Computed values

When Co3 Pt1 (P63/mmc) is calculated with r²SCAN, the density ρ is 12.80 g/cm³, the signed distance to the hull of all other phases (positive above) is 24 meV atom⁻¹, the cohesive energy per atom is 5.06 eV atom⁻¹ and the density of states at the Fermi level is 0.64 per eV per atom.

When K3FeO4 (potassium ferrate(V)) (I-42m) is calculated with PBE, the density ρ is 2.53 g/cm³, the signed distance to the hull of all other phases (positive above) is 17 meV atom⁻¹ and the cohesive energy per atom is 3.92 eV atom⁻¹.

We ran r²SCAN+U on Cu2 Fe1 Li3 O6 (C2/m) and found that its density ρ is 4.74 g/cm³ and its signed distance to the hull of all other phases (positive above) is 28 meV atom⁻¹.

When Mn3 O12 Pr1 Te2 (P1) is calculated with r²SCAN, the enthalpy of formation is -1.9 eV atom⁻¹.

When Eu2SnS4 (Ama2) is calculated with PBE, the enthalpy of formation is -1.4 eV atom⁻¹.

When Ba1 C2 O6 Zn1 (R-3c) is calculated with PBE0, the net magnetic moment μ is 0.0 μ_B/atom.

We ran rev-vdW-DF2 on α-caesium lead iodide (Pm-3m) and found that its cell volume per atom is 50 Å³/atom. As measured, CsPbI3 (Pnma) has a volume of 47.46 Å³/atom (295 K, diffraction).

We ran the RPA on formation and cohesion (on PBE's orbitals) on rock-salt lanthanum mononitride and found that its RPA-calculated E_form is -1.35 eV atom⁻¹. Experimentally, it has a formation enthalpy of -72 kcal/mol (298 K).

When marcasite-type manganese diantimonide is calculated with r²SCAN, the density ρ is 6.79 g/cm³, the signed distance to the hull of all other phases (positive above) is 48 meV atom⁻¹, the cohesive energy per atom is 2.88 eV atom⁻¹ and the density of states at the Fermi level is 0.36 per eV per atom.

When Ca1 Fe1 O6 Tc2 (P42/nmc) is calculated with r²SCAN+U, the highest magnetic moment on any atom is 3.41 μ_B, the magnetisation μ_0M is 0.00 T and the energy advantage of parallel spin alignment over the best alternative arrangement is -163 meV per magnetic atom.

When Sb1 Se1 Sm1 (P4/nmm) is calculated with the Hubbard-I limit (on PBEsol, with multiplets scaled to measurement), the E(empty 4f) − E_F is 1.53 eV and the Hubbard-I lanthanide valency is 3.

When CsInBr2 (Pmm2) is calculated with r²SCAN+rVV10, the cell volume per atom is 36 Å³/atom.

When Ga1 K1 Se2 (I-42d) is calculated with PBE, the theoretical lowest direct bandgap is 1.73 eV.

When Fe1 La2 Mg1 O6 (P21/c) is calculated with PBE, the highest magnetic moment on any atom is 2.92 μ_B and the magnetisation μ_0M is 0.38 T.

When Ag1 O4 Ra3 (Pmmm) is calculated with r²SCAN, the enthalpy of formation is -2.1 eV atom⁻¹.

When Nb1 Rh2 Sb1 (I4/mmm) is calculated with r²SCAN, the bulk modulus B is 210 GPa.